First-principles data

We ran HSE06 on GaAl<sub>3</sub>N<sub>3</sub>As [R3m] and found that its calculated band gap is 0.00 eV.

When Co<sub>4</sub>CuAgAl<sub>2</sub> [Cmmm] ((001) biaxial strain, ε = +1.5%) is calculated with PET-OMat-S (machine-learned potential) (remark: without LO-TO splitting), the highest zone-center phonon frequency is 328 cm-1.

When Cs2GeF2Cl4 [I4/mmm] (+2% biaxial strain in the (001) plane) is calculated with r2SCAN, the lattice constant a is 7.196 Å, the lattice constant c is 10.13 Å, the density is 3.281 g/cm³, the mean distance to the nearest neighbour is 2.427 Å, the shortest distance from Ge to its first shell of neighbours is 1.795 Å and the longest distance from Ge to its first shell of neighbours is 1.795 Å.

We ran HSE06 on wolframite-type nickel molybdate ((001) biaxial strain, ε = -2%) (remark: not the ground state) and found that its lattice constant a is 4.511 Å, its lattice constant b is 5.575 Å, its lattice constant c is 4.923 Å, its density is 5.864 g/cm³, its mean distance to the nearest neighbour is 1.844 Å and its shortest distance from Mo to its first shell of neighbours is 1.765 Å.

We ran EAM (force field) on NiCu<sub>2</sub>Al [P4/mmm] (remark: without LO-TO splitting) and found that its highest zone-center phonon frequency is 300 cm-1.

When BaCuInSn [R3m] is calculated with r2SCAN, the formation energy is -0.38 eV/atom.

We ran B3PW91 on Y<sub>3</sub>Sc<sub>2</sub>InN<sub>6</sub> [Cmmm] and found that its calculated smallest direct gap is 1.980 eV.

We ran SevenNet-0 (machine-learned potential) on TiMoNi<sub>2</sub>Zn<sub>2</sub> [P-3m1] and found that its formation energy is -0.23 eV/atom.

We ran PBEsol on LiCa<sub>2</sub>PSe [P4/mmm] ((001) biaxial strain, ε = -1.5%) (remark: doubtful) and found that its mean electronic relative permittivity is 7.202 and its long-wavelength refractive index (mean over directions) is 2.684.

When AuAs [Imma] (at the lattice parameters of AuP) is calculated with PBEsol+D3(BJ), the density of states within about 0.2 eV of the Fermi level is 0.036 states/eV per atom.

We ran mTASK on Ru<sub>2</sub>AlSi [Fm-3m] (uniaxial strain ε = -0.5% along [110]) and found that its density of states within about 0.2 eV of the Fermi level is 0.358 states/eV per atom and its mean Fermi velocity is 7.280 10⁵ m/s.

When NbS2 [R-3m] (-1.5% biaxial strain in the (0001) plane) is calculated with r2SCAN+D3(BJ), the lattice constant a is 3.320 Å, the lattice constant c is 18.21 Å, the density is 4.500 g/cm³, the mean distance to the nearest neighbour is 2.464 Å, the shortest distance from Nb to its first shell of neighbours is 2.464 Å and the longest distance from Nb to its first shell of neighbours is 2.464 Å. Experimentally, unstrained NbS2 (phase not stated) has a density of 4.6 g/cm³.

When Ag<sub>2</sub>PdSn [Amm2] (at the lattice parameters of Ag<sub>2</sub>InSn) is calculated with PBEsol, the density of states within about 0.2 eV of the Fermi level is 0.338 states/eV per atom, the mean Fermi velocity is 6.184 10⁵ m/s, the Drude plasma energy (mean over directions) is 4.639 eV and the resistivity times mean free path, ρλ (mean over directions) is 17.11 10⁻¹⁶ Ω m².

When Ti2ZnGa [P4/mmm] is calculated with LDA, the volume is 14.5 Å³/atom.

We ran r2SCAN+rVV10 on MgWSe4 [C2/c] and found that its lattice constant a is 7.419 Å, its lattice constant b is 15.73 Å, its lattice constant c is 6.227 Å, its density is 5.835 g/cm³, its mean distance to the nearest neighbour is 2.445 Å and its β of the conventional cell is 124.8 °.

When gadolinium oxysulfide (Gd<sub>2</sub>O<sub>2</sub>S) [P-3m1] (at the lattice parameters of Er<sub>2</sub>O<sub>2</sub>S) is calculated with WC, the calculated band gap is 2.01 eV. Experimentally, unstrained Gd2O2S (P-3m1) has an optical gap of 4.6 eV (roughly, at an unstated temperature).